1. monoclinic intermetallic Au3CuBi4 in No. 10: PET-MAD-S 1.6 (machine-learned potential) (remark: without LO-TO splitting) highest-frequency Γ mode without LO–TO splitting 152 cm-1
2. cubic SrSnO3 in Pm-3m, +2% uniaxial strain along [001]: DFT-PBE mass density 6.005 g/cm^3, mean nearest-neighbour distance 2.227 Å, minimum first-shell distance around Sn 2.047 Å, d_max from Sn to its first coordination shell 2.097 Å, average lateral strain -0.413 %; vs expt.: unstrained SrSnO3 (perovskite, Pnma): density = 6.434 g/cm³ (from unit-cell volume)
3. rhombohedral Fe4SbP10 in No. 160: DFT-PBE ΔHf 0.02 eV per atom
4. Cu4In3AlO8 in P2/m, at 6 GPa: SCAN me* 0.52 mₑ
5. half-Heusler TiNiSn, under biaxial strain of +2.25% in the (001) plane: rev-vdW-DF2 volume 18.1 Å^3/atom; vs expt.: unstrained TiNiSn (F-43m): volume = 17.44 Å³/atom (diffraction)
6. monoclinic ordered PtTe0.5Se1.5 in No. 10, under biaxial strain of -1% in the (001) plane: r2SCAN+D3(BJ) calculated band gap 0.00 eV
7. tetragonal Li2BiSbO6 in No. 83: DFT (LDA) ΔHf -1.53 eV per atom
8. gallium nitride (GaN), +1% uniaxial strain parallel to [0001]: DFT-PBEsol ΔE vs. the undeformed cell 1.186 meV atom⁻¹, tension-positive uniaxial stress 3.466 GPa